Calculated properties

RuCoSi4 (space group P4/mmm, #123), at 8 GPa
functional: DFT (r2SCAN)
computed E_gap: 0.0 eV

GaAl2PAs2 (space group P3m1), -1% biaxial strain in the (0001) plane
functional: TASK
computed E_gap: 2.2 eV

Ge2HfTiO6 (space group P4/mmm, #123)
functional: DFT (PBEsol)
computed E_gap: 1.2 eV

B4N3P (space group Pmm2, #25)
functional: DFT (PBEsol)
remark: doubtful: the gap is so narrow that the bands may be crossed or inverted
computed E_gap: 0.1 eV

CuSnO2 (space group P4mm, #99), +3% uniaxial strain along [001]
functional: PBE+D3(BJ)
computed E_gap: 0.0 eV

vacancy-ordered double perovskite Cs2SnCl6
functional: PBEsol+D3(BJ)
computed E_gap: 2.4 eV
experiment: optical gap = 4.53 eV (powder, diffuse reflectance)

PtNiCu2Al4 (space group Pmmm, #47), -2% biaxial strain in the (001) plane
functional: DFT (r2SCAN)
computed E_gap: 0.0 eV

GeY2Sb2Te7 (space group P3m1, #156), -1.5% biaxial strain in the (0001) plane
functional: HSE06@PBE
computed E_gap: 0.8 eV

Al2TaNbS8 (space group C2, #5), -3% biaxial strain in the (001) plane
functional: HSE06@PBE
computed E_gap: 2.6 eV

Zn5HgSTe5 (space group Cm), on the lattice of Cd5HgSTe5
functional: PBE0@PBE
computed E_gap: 1.5 eV

Hf3TiS8 (space group P-4m2, #115)
functional: WC
computed E_gap: 0.3 eV

Ba3P6N8O6 (space group P-3, #147)
functional: HSE06@PBE
computed E_gap: 6.0 eV

cubic Sr2NiWO6 (space group Fm-3m)
functional: hybrid DFT (HSE06)
computed E_gap: 3.7 eV
experiment: Sr2NiWO6 (I4/m): band gap = 3.3 eV (powder, UV-vis diffuse reflectance)

GaAlO3 (space group Cm, #8), +1.5% biaxial strain in the (001) plane, other dimensions held
functional: DFT (PBEsol)
computed E_gap: 2.9 eV
experiment: GaAlO3 (alloy, R-3c): band gap = 6.45 eV (film, XPS energy-loss onset)

In2PAs (space group Pm)
functional: BLYP
remark: doubtful: the gap is so narrow that the bands may be crossed or inverted
computed E_gap: 0.1 eV

MoSeTe, two-dimensional structure, +0.75% biaxial strain in its plane
functional: DFT (PBE)
remark: doubtful: the gap is so narrow that the bands may be crossed or inverted
computed E_gap: 0.1 eV